* TlCuThTe₃ in Cmcm: r2SCAN+rVV10 (remark: without LO-TO splitting) highest-frequency Γ mode without LO–TO splitting 158 cm-1
* NaPb2SbTe4 in C2/m: r2SCAN+rVV10 (remark: without LO-TO splitting) highest-frequency Γ mode without LO–TO splitting 156 cm-1
* zirconium(IV) oxide (ZrO₂) in Pnma: r2SCAN (remark: without LO-TO splitting) highest-frequency Γ mode without LO–TO splitting 689 cm-1 [observed: ZrO2 (monoclinic, P21/c): highest zone-centre phonon = 753 cm⁻¹ (powder, Raman spectroscopy)]
* SrLa₂Ga₂O₇ in I4/mmm: r2SCAN (remark: without LO-TO splitting) highest-frequency Γ mode without LO–TO splitting 714 cm-1